{"compound": "Ba4Ga4SnSe12", "space_group": "P-421c", "method": "HSE06+D3", "calculated bandgap energy [eV]": 2.51, "expt.": "band gap = 2.16 eV (tetragonal)"}
{"compound": "BaEr2CuO5", "space_group": "Pnma", "method": "DFT-HSE06", "remark": "4f levels left out", "calculated direct band gap [eV]": 3.77}
{"compound": "Na2B8O13", "space_group": "P21/c, monoclinic", "method": "r2SCANh", "calculated bandgap energy [eV]": 7.09}
{"compound": "CsLu7S11", "space_group": "Cmce", "method": "optB88-vdW", "unit cell dimension a [Å]": 15.227, "cell parameter along the b axis [Å]": 13.367, "unit-cell edge length c [Å]": 18.785, "expt.": "a = 15.228, b = 13.357, c = 18.777 Å (293 K, diffraction, on the paper's own axes)"}
{"compound": "rocksalt CsH", "method": "SCAN", "mean atomic volume [Å3/atom]": 32.0, "expt.": "volume = 32.40 Å³/atom (diffraction)"}
{"compound": "monoclinic CsH2PO4", "space_group": "P21/m, monoclinic", "method": "HSEsol", "calculated direct band gap [eV]": 7.19}
{"compound": "Sc5Pb3", "space_group": "P63/mcm, hexagonal", "method": "DFT-PBE", "magnetization M [μB/atom]": 0.00}
{"compound": "MgO", "space_group": "Fm-3m", "method": "PBE+D3", "formation enthalpy [eV atom⁻¹]": -2.82, "expt.": "formation enthalpy = -601.23 kJ/mol, or -3.1157 eV/atom (298 K, combustion calorimetry)"}
{"compound": "rhombohedral Bi2Se3", "space_group": "R-3m", "method": "BEEF-vdW, Reuss's bound, as under hydrostatic pressure", "B_0 [GPa]": 12, "expt.": "bulk modulus = 53 GPa (rhombohedral tetradymite, 300 K, high-pressure powder XRD)"}
{"compound": "YAB (YAl3(BO3)4)", "method": "vdW-DF3-opt2", "longitudinal sound velocity [km s⁻¹]": 9.07, "transverse acoustic velocity [km s⁻¹]": 4.71, "characteristic Debye temperature Θ [K]": 740, "expt.": "Debye temperature = 820 K (calorimetric, approximate, from specific heat at 1.5-25 K)"}
{"compound": "BeTe", "space_group": "F-43m, cubic", "method": "DFT-r2SCAN", "remark": "of the electrons alone, at long wavelengths", "index of refraction": 2.62, "linear birefringence": 0.000, "expt.": "refractive index = 2.65 (at 589 nm)"}
{"compound": "CsCl-type CsBr", "space_group": "Pm-3m, cubic", "system": "lattice parameters and atomic positions from r2SCAN+rVV10", "method": "G₀W₀@r2SCAN", "calculated direct band gap [eV]": 7.39, "expt.": "band gap = 7.18 eV"}
{"compound": "double perovskite Ba2EuSbO6", "method": "r2SCAN+D3", "unit cell dimension a [Å]": 8.489, "expt.": "a = 8.489 Å (diffraction)"}
{"compound": "ZnWO4", "space_group": "P2/c, monoclinic", "method": "vdW-DF2", "remark": "without LO-TO splitting", "highest-frequency Γ mode without LO–TO splitting [cm^-1]": 836, "expt.": "highest zone-centre phonon = 908 cm⁻¹ (wolframite, monoclinic, powder, 300 K, Raman scattering)"}
{"compound": "BiCu3O2(SeO3)2Cl", "space_group": "Pmmn, orthorhombic", "method": "DFT-r2SCAN", "cohesive energy E_coh [eV atom⁻¹]": 3.80}
{"compound": "rocksalt YbTe", "method": "AM05", "B_0 [GPa]": 43, "expt.": "bulk modulus = 46 GPa (298 K)"}